We ran rev-vdW-DF2 on tetragonal Se2Si (I-42d, no. 122) and found that its atomic volume is 25.6 A^3/atom. Measurements on Se2Si (Ibam) find a volume of 28.25 Å³/atom (diffraction).